Computed values

BEEF-vdW run on tetragonal Nb2Pd (I4/mcm, No. 140), (101) slab, 9.9 Å slab finished: density of states within about 0.2 eV of the Fermi level = 1.242 states/eV per atom
r2SCAN meta-GGA run on orthorhombic Sr2Cu3InSn4 (C222, No. 21), substitutional yttrium impurity at the strontium site (Y(Sr)), substitution level 1/6 finished: substitution energy = 0.26 eV
DFT (PBEsol) run on orthorhombic Ba2Pd4SbBi3 (C222, No. 21), substitutional cadmium impurity at the palladium site (Cd(Pd)) (site 2 of 3), substitution level 1/12 finished: substitution energy = 0.42 eV
DFT (PBEsol) run on trigonal FeCo3Pd2 (P-3m1, No. 164) finished: density of states within about 0.2 eV of the Fermi level = 1.103 states/eV per atom, spin polarisation near the Fermi level = -70.10 %, shear modulus (Hill average) = 67.54 GPa, Young's modulus (Hill average) = 183.1 GPa, elastic constant C11 = 325.2 GPa, elastic constant C12 = 130.7 GPa
PET-MAD-S 1.6 (machine-learned potential) run on rhombohedral Sc4Rh2Ga (R-3m, No. 166), (0001) slab, 14.5 Å slab finished: surface energy = 1.13 J/m2
PET-OMAD-S (machine-learned potential) run on La3Pd2Au3 (Cmcm) finished: shear modulus (Hill average) = 19.96 GPa, Young's modulus (Hill average) = 55.49 GPa, Poisson's ratio (Hill average) = 0.390, longitudinal speed of sound in a polycrystal = 3.196 km/s, transverse speed of sound in a polycrystal = 1.357 km/s, elastic Debye temperature = 159.8 K
TM run on Mg3RhPt2 (P-3m1), Zn substituting for Mg (next to 4 Pt and 4 Rh), 1 in 24 finished: density of states within about 0.4 eV of the Fermi level = 0.244 states/eV per atom
r2SCAN meta-GGA run on tetragonal CaRuCoAs2 (I-4m2, No. 119), (100) slab, 7.9 Å slab (remark: doubtful: it includes the strain energy of another functional's geometry) finished: surface energy = 1.31 J/m2
HSE06+D3(BJ) run on Ga4Se3S (C2/m), P substituting for S, 1 in 4 (remark: doubtful) finished: net spin moment of the cell = 0.500 μB, largest spin moment on one atom = 0.153 μB
HSE06 hybrid DFT run on tetragonal Cu2Ge (P4/nmm, No. 129), (100) slab, 9.2 Å slab finished: density of states within about 0.2 eV of the Fermi level = 0.394 states/eV per atom
PET-MAD-S 1.6 (machine-learned potential) run on Ti5Si3 (P63/mcm), Sb substituting for Si, 1 in 18 finished: substitution energy = 0.87 eV
r2SCAN+SOC run on NbPtGe (Pnma), (001) surface, 3.7 Å film finished: calculated band gap = 0.00 eV; vs experiment: bulk NbPtGe (Pnma): band gap 0 eV (metallic, no gap)
HISS run on La5Ag4Sn (P4/mmm), (101) surface, 14.6 Å film finished: work function = 3.25 eV
r2SCAN+SOC run on cubic CaLaPdAu (F-43m, No. 216) finished: density of states within about 0.2 eV of the Fermi level = 0.577 states/eV per atom, mean Fermi velocity = 5.460 10⁵ m/s
HSE06 hybrid DFT run on orthorhombic Ta4NbAu (Amm2, No. 38) finished: volume = 17.7 Å³/atom
HSE06 hybrid DFT run on monoclinic Cs2GeSe3 (C2/m, No. 12) finished: lattice constant a = 14.66 Å, lattice constant b = 7.514 Å, lattice constant c = 10.63 Å
HSE06 hybrid DFT run on trigonal Cd5ZnSe3Te3 (P3m1, No. 156), neutral vacant selenium site (Va(Se)) (site 2 of 3), calculated in a cell of 36 atoms finished: mean outward shift of the defect site's first shell of neighbours = -0.384 Å, largest shift of a host atom = 0.582 Å
r2SCAN meta-GGA run on güggenite (MgCu2O3), substitutional aluminum impurity at the magnesium site (Al(Mg)), substitution level 1/8 finished: lattice constant a = 4.030 Å, lattice constant b = 9.362 Å, lattice constant c = 3.143 Å, mean distance from the doped site to its 6 nearest neighbours = 1.947 Å, change in volume per atom = -0.804 %
r2SCAN meta-GGA run on tetragonal Ca2PoTe (P4/mmm, No. 123) finished: volume = 33.8 Å³/atom
DFT (PBEsol) run on monoclinic BaSrPtO3 (C2/m, No. 12) finished: formation energy = -2.08 eV/atom
PET-OMat-S (machine-learned potential) run on BaCaMnCoO5 (I4/mmm) finished: transverse speed of sound in a polycrystal = 2.380 km/s, elastic Debye temperature = 339.9 K
r2SCAN+rVV10 run on full-Heusler HfNi2Sn finished: volume = 14.9 Å³/atom; vs experiment: volume 15.19 Å³/atom (diffraction)
HSE06 hybrid DFT run on orthorhombic CsRbK2Lu4P4O2 (Amm2, No. 38) finished: mean distance from Cs to its 14 nearest neighbours = 3.815 Å
r2SCAN meta-GGA run on tetragonal Cs2ZnSnTe4 (I-42m, No. 121) finished: bulk modulus = 17 GPa